DFT results

HgMg₃S₂Se₂ (No. 160); GW (G0W0@HSE06); computed band gap 2.6 eV
yttrium gallium silicide YGa₂Si₂ (No. 12); vdW-DF3-opt2; density of states within about 0.2 eV of the Fermi level 0.442 states/eV per atom
LaPtNiZn intermetallic (No. 160); HSE06 hybrid DFT; volume 20 Å³ per atom
CoCu₂SiSe₄ (No. 42); SevenNet-0 (machine-learned potential); formation energy -0.2 eV per atom
LaAgPt₂In₂ intermetallic (No. 66); GGA-PBEsol; density of states within about 0.4 eV of the Fermi level 0.616 states/eV per atom; shear modulus (Hill average) 45.71 GPa; Young's modulus (Hill average) 121.5 GPa; Poisson's ratio (Hill average) 0.329; longitudinal speed of sound in a polycrystal 3.942 km/s; transverse speed of sound in a polycrystal 1.992 km/s
AgCu₂Sn₂ intermetallic (No. 187); DFT-LDA (remark: without LO-TO splitting); highest zone-center phonon 227 cm⁻¹
LaBrI2 (Cmcm), -1.5% biaxial strain in the (010) plane; rVV10 (remark: without LO-TO splitting); highest zone-center phonon 160 cm⁻¹
strontium tantalum oxide SrTa₂O₆ (No. 12); r2SCAN+D3(BJ)+SOC; volume 15 Å³ per atom; vs measured: SrTa2O6 (Pnma): volume = 13.12 Å³/atom (diffraction)